Compound; Space group; System; experiment; Functional; Remark; Result
cubic CuNiP (copper nickel phosphide); F4̄3m, #216; -; -; HSE; -; computed VBM–CBM gap 0.00 eV
SrPbZnO2ICl; Cm; -; -; HSE; without LO-TO splitting; ω_max(Γ) 631 1/cm
monoclinic ordered Cd₀.₂₅Hg₀.₂₅Zn₀.₅Te₀.₂₅Se₀.₇₅; Cm, #8; -; -; r²SCAN; -; "directionally averaged hole effective mass (harmonic mean) 0.186 mₑ; highest phonon frequency at q = 0 for the cell used in the calculation 208.3 1/cm; mixing enthalpy with respect to Cm CdHgZn₂Te₄ and Cm CdHgZn₂Se₄ 1.702 meV atom⁻¹"
cubic ordered Mg₀.₂₅Zn₀.₇₅O; P4̄3m, #215; -; -; PET-OMAD-S (machine-learned potential); -; "average κL at 300 K 32.60 W/m·K; directionally averaged lattice thermal conductivity at 300 K without isotope scattering 35.15 W/m·K"
rock-salt BaTe; Fm-3m; -1.5% biaxial strain in the (001) plane; -; HSE; -; computed minimum direct band gap 2.675 eV
tetragonal ZrPd₂Zn₃ intermetallic; P4mm, #99; -; -; HSE; -; computed VBM–CBM gap 0.00 eV
orthorhombic SrPdAgGe₂ (strontium palladium silver germanide); F222, #22; -; -; r2SCAN+rVV10; -; average DOS within approximately ±0.4 eV of the Fermi level 0.425 states/eV per atom
hexagonal AgCuAl₂O₄ (silver copper aluminum oxide); P6̄m2, #187; (0001) biaxial strain, ε∥ = +1%, ε⊥ = 0; -; HSE; -; computed VBM–CBM gap 2.44 eV
2H-WSe₂; -; [11̄00], [112̄0] shear strain component = +2.25%; unstrained WSe2 (P63/mmc): highest zone-centre phonon 310 cm⁻¹ (resonant Raman scattering); GFN1-xTB (tight binding); without LO-TO splitting; ω_max(Γ) 311 1/cm
orthorhombic In₄BSb₅; Imm2, #44; (001) biaxial strain, ε = -0.5%; -; PET-OMAD-S (machine-learned potential); -; cell volume per atom 30.3 Å3/atom
tetragonal ordered AlAs₀.₇₅Sb₀.₂₅; P4̄m2, #115; -; -; PET-OMAD-S (machine-learned potential); without LO-TO splitting; ω_max(Γ) 368 1/cm
wurtzite CdSe; P6₃mc, #186; -; hole mobility 75 cm²/(V s) (300 K), hole mobility 50 cm²/(V s) (300 K), hole mobility 75 cm²/(V s) (hexagonal (α)); PBEsol on HSE06 bands + spin-orbit coupling; -; "hole mobility perpendicular to the c axis at 300 K 40.88 cm² V⁻¹ s⁻¹; μh,c (300 K) 32.95 cm² V⁻¹ s⁻¹; hole mobility along the stress direction at 300 K 40.88 cm² V⁻¹ s⁻¹; mean transverse hole mobility μh (⊥ loading axis, T = 300 K) 36.91 cm² V⁻¹ s⁻¹"